Calculated properties

crystal & space group & method & formation energy [eV/atom] & experiment \\
\hline
eta-Sn$_4$Au & Ccce, orthorhombic & r²SCAN0 & 0.09 & Sn4Au (η, Aea2): formation enthalpy = -38.7 kJ/mol (273 K) \\
AuBe5-type ZrNi5 & F-43m & r²SCAN0 & -0.29 & formation enthalpy = -210 kJ/mol \\
NaBO$_2$ (sodium metaborate) & R$\bar{3}$c, rhombohedral & r²SCANh & -2.45 & formation enthalpy = -975.7 kJ/mol (298 K) \\
IrGe & Pnma, orthorhombic & r2SCAN & -0.34 & formation enthalpy = -66.2 kJ/mol, or -0.343 eV per atom (by direct synthesis calorimetry) \\
ZnB12O24H10 & P2_1/c, No. 14 & PBEsol & -2.02 & - \\
pyrite-type ruthenium disulfide & - & PBE0 & -0.83 & formation enthalpy = -47 kcal/mol, or -0.679 eV/atom (298 K) \\
PbPt & P6$_3$/mmc, hexagonal & B3LYP & -0.41 & formation enthalpy = -69 kJ/mol (give or take 0.034, by direct synthesis calorimetry) \\
monoclinic zinc tungstate & - & r²SCAN, corrected for spin-orbit coupling & -2.13 & formation enthalpy = -1235 kJ/mol (298 K) \\
Bi$_3$CsSe$_5$ & Pnma, orthorhombic & r²SCAN-L & -0.67 & - \\
scacchite (manganese(II) chloride) & - & PBE & -1.11 & formation enthalpy = -481 kJ/mol (trigonal, 298 K) \\
B3 beryllium telluride & - & OFR2 & -0.44 & - \\
rock-salt potassium bromide & Fm$\bar{3}$m, cubic & B3LYP & -1.99 & formation enthalpy = -94.12 kcal/mol (NaCl type, 298 K) \\